Formula, Space group, System, Theory, Computed band gap [eV], lab value
monoclinic WMo2S2Se4, Cm, "ε = +2.4% along [010], all other strain components zero", GFN1-xTB (tight binding), 1.09, -
TiMo2AlC2, P63/mmc, -, vdW-DF3-opt1, 0.00, -
rhombohedral In3GaS4, R3m, -, HSE06+D3(BJ), 1.70, -
tetragonal AgCuAl4, P4/mmm, -, HSE06, 0.00, -
Mg2Zn4S3Se3, P2/m, on the lattice of Mg2Cd4S3Se3, HSE06, 1.03, -
rhombohedral Lu2C3N6, R-3c, -, HSE06, 5.43, -
rhombohedral CsLaO2, R-3m, -, HSE06, 3.99, -
full-Heusler LuPd2Sn, -, "[001], [110] shear strain component = +1.5%", HSE06, 0.00, "unstrained LuPd2Sn (BiF3 type, Fm-3m): band gap = 0 eV (a metal, no gap)"
beta-Ge3N4, P63/m, -2% biaxial strain in the (10-10) plane, evGW0@r2SCAN, 4.41, -
RbAu3S2, P-3m1, on the lattice of CsAu3S2, HSE06, 3.14, -
trigonal Cs2ZrCl6, P-3m1, -, HSE06, 5.00, "Cs2ZrCl6 (Fm-3m): optical gap = 4.77 eV (nanostructure, UV-visible absorption onset)"
orthorhombic FePd2Pt, Fmmm, -, HSE06, 0.00, -
monoclinic HgMoO4, C2/c, +2.4% isotropic strain within the (100) plane, DD-RSH-CAM, 4.67, -
tetragonal TaPtZn2, P4mm, -, HSE12, 0.00, -
cubic TiRhCu4, F-43m, -, HSE06, 0.00, -
zinc blende ZnS, -, "ε = +2% along [001], all other strain components zero", HSE06, 3.26, "unstrained ZnS (β, zincblende, F-43m): band gap = 3.84 eV"
orthorhombic AlNbO4, Pnc2, uniaxial [100] strain of +2.4%, HSE06, 4.65, -
orthorhombic Y2ScGaN4, Pmmm, lattice parameters set to Y2ScInN4 values, DD-r2SCANH, 1.40, -
BaCa3Se4, P4/mmm, at 4 GPa, DD-RSH-CAM, 3.25, -
tetragonal CaMg2NP, P4/mmm, -, HSE06, 0.90, -
orthorhombic BAl2N3, Cmc21, -, r2SCAN, 5.35, -
tetragonal MgCdZn2O4, I-42m, -, r2SCAN, 1.32, -
Mg3NSb, Pm-3m, at 6 GPa, GLLB-SC, 2.15, "Mg3NSb (Pm-3m): smallest direct gap = 1.3 eV (film, 295 K, optical absorption onset)"
orthorhombic NbAuAg, Cmme, -, r2SCAN, 0.00, -